Simulation summary

Mg$_{2}$Ta$_{2}$Mo$_{3}$Si$_{2}$N$_{10}$ (C2/m); r2SCAN; average volume per atom 10 Å³ per atom
V$_{5}$ReSi$_{2}$ (P4$_{2}$/nnm); r2SCAN; average volume per atom 13 Å³ per atom
SrSnAs$_{2}$ (Fdd2); r2SCANh; average volume per atom 30 Å³ per atom
Ga$_{2}$Al$_{2}$O$_{5}$ (C2/c); HSE06; average volume per atom 14 Å³ per atom
SrPb$_{5}$Be$_{24}$Hf$_{6}$O$_{42}$ (P31m); r2SCAN; average volume per atom 9 Å³ per atom
La$_{12}$Ni$_{8}$O$_{27}$ (Cm); r2SCAN+U; average volume per atom 13 Å³ per atom
Ba$_{16}$CuAl$_{6}$NbSb$_{8}$S$_{40}$ (P1); HSEsol; average volume per atom 26 Å³ per atom
half-Heusler ScAuSn (F-43m); r2SCAN; average volume per atom 22 Å³ per atom; vs experimental value: volume = 22.04 Å³/atom (diffraction)